In experiments on undoped GeSe (Pnma), the band gap is 1.2 eV (optical). DFT (LDA) gives a substitutional cobalt impurity at the germanium site in alpha-germanium selenide (Pnma) (1 in 16) (remark: doubtful) a computed widest gap near the Fermi level of 0.351 eV.
DFT-PBEsol predicts that a neutral vacant tellurium site in CdZn2STe2 (C222) (24-atom cell) has a density of states within about 0.4 eV of the Fermi level of 0.036 states/eV per atom.
r2SCAN+SOC gives HfTi5In6(001) (Immm) (6.3 Å film) a density of states within about 0.2 eV of the Fermi level of 1.278 states/eV per atom.
DFT-HSE06 gives BaZnPb (P63/mmc) a computed gap between filled and empty levels of 0.120 eV.
DFT-HSE06 predicts that a neutral vacant iron site in Nb2FeB2 (P4/mbm) (30-atom cell) has a density of states within about 0.4 eV of the Fermi level of 0.247 states/eV per atom, a spin polarisation near the Fermi level of -0.97 %, a net spin moment of the cell of 11.6 μB and a largest spin moment on one atom of 2.879 μB.
DFT-HSE06 predicts that tetragonal potassium borohydride(001) (13.0 Å film) has a distance between the film's outermost nuclei of 11.37 Å and a shortest distance between two atoms of 1.224 Å.
MS-PBEl predicts that LaScAl2 (P4/mmm) (remark: doubtful: it includes the strain energy of another functional's geometry) has a formation energy of -0.40 eV/atom.
DFT-HSE06 gives a substitutional antimony impurity at the sulfur site (site 5 of 8) in MgCd4Zn3S8 (P3m1) (1 in 24) (remark: doubtful: a hybrid seldom loses a moment, so this one has probably kept a false state from its start) a computed widest gap near the Fermi level of 1.128 eV, a computed gap between filled and empty levels of 0.000 eV, a net spin moment of the cell of 0.000 μB and a largest spin moment on one atom of 0.000 μB.
r2SCAN+rVV10+SOC predicts that InGaAsSb(110) (P222_1) (4.3 Å film) has an electron affinity of 3.75 eV.
DFT-HSE06 gives a neutral vacant oxygen site in Sc6In2O (Fm-3m) (36-atom cell) a density of states within about 0.4 eV of the Fermi level of 0.881 states/eV per atom.
vdW-DF3-opt1 predicts that a substitutional silver impurity at the palladium site in Pt5Pd2Zn (Pbam) (1 in 8) (remark: doubtful: it includes the strain energy of another functional's geometry) has a substitution energy of 0.35 eV.
DFT (LDA) predicts that Ag8PdZnAl2 (Cm) (close pair) (remark: doubtful: it includes the strain energy of another functional's geometry) has an interaction energy of the pair (negative for attraction) of -0.007 eV.